Simulation summary

When Pt3ZrTeSe7 (P3m1) (-3% uniaxial strain along [11-20]) is calculated with GFN1-xTB (tight binding), the calculated bandgap is 0.0 eV.

We ran WC on LaPtGe2 (Cmcm) and found that its electronic DOS in a window of about ±0.2 eV centered on the Fermi energy is 0.362 states/eV per atom.

When CrBrI2 (Amm2) is calculated with optPBE-vdW (remark: not the ground state), the calculated bandgap is 0.9 eV.

We ran PBEsol on Au5NiBi (P4/mmm) and found that its electronic DOS in a window of about ±0.2 eV centered on the Fermi energy is 0.527 states/eV per atom.

We ran MACE-MPA-0 (machine-learned potential) on MgZnNa4Si2Se8 (Amm2) and found that its volume is 28 Å^3/atom.

When VNbCN (C2/m) (at 3 GPa) is calculated with r²SCAN, the volume is 10 Å^3/atom.

We ran LDA on InGa7Se5S3 (P3m1) (at 4.5 GPa) and found that its calculated smallest direct gap is 0.818 eV.

When V2WGe2 (P4/mbm) is calculated with r²SCAN, the electronic DOS in a window of about ±0.2 eV centered on the Fermi energy is 0.772 states/eV per atom, the GH is 92.11 GPa, the VRH Young's modulus is 239.8 GPa, the elastic stiffness c11 is 321.0 GPa, the elastic stiffness c12 is 207.5 GPa and the elastic stiffness c13 is 131.6 GPa.

We ran PBEsol on MoCr4Mg (F-43m) and found that its bulk modulus B0 is 216 GPa.

When TiTaNiGa5 (P4/mmm) is calculated with HSE12, the magnetization M is 0.4 μB/atom.

When InPbSb (P63mc) is calculated with HSE06, the electronic DOS in a window of about ±0.2 eV centered on the Fermi energy is 0.275 states/eV per atom.

When Ni3CuAl2 (P3m1) is calculated with PBEsol, the electronic DOS in a window of about ±0.2 eV centered on the Fermi energy is 0.715 states/eV per atom, the GH is 61.37 GPa, the VRH Young's modulus is 163.7 GPa, the elastic stiffness c11 is 248.6 GPa, the elastic stiffness c12 is 117.5 GPa and the elastic stiffness c13 is 103.7 GPa.

When MoPt3Si5 (P3m1) is calculated with r²SCAN, the volume is 16 Å^3/atom.

When MnAl2TiO6 (R3) (-1% biaxial strain in the (0001) plane) is calculated with AM05 (remark: not the ground state), the maximum site-projected spin moment is 4.418 μ_B.

We ran BEEF-vdW on vysotskite (PdS) (P42/m) (-1.2% uniaxial strain along [100]) and found that its volume is 18 Å^3/atom. In experiments on unstrained PdS (P42/m), the volume is 17.07 Å³/atom (diffraction).

When C8H18N2O4 (C2/m) (at 1 GPa) is calculated with optB86b-vdW (remark: doubtful), the electron effective mass is 2.15 m0.